| formula | space group | theory | result | experiment |
|---|---|---|---|---|
| Mg$_2$PbSnSe$_4$ | P2/m, No. 10 | r2SCAN | heat of formation -0.95 eV/atom | - |
| stannite Cu2ZnGeSe4 | I-42m | PET-OMat-S (machine-learned potential) | volume per atom 22.5 A^3/atom | volume = 21.73 Å³/atom (diffraction) |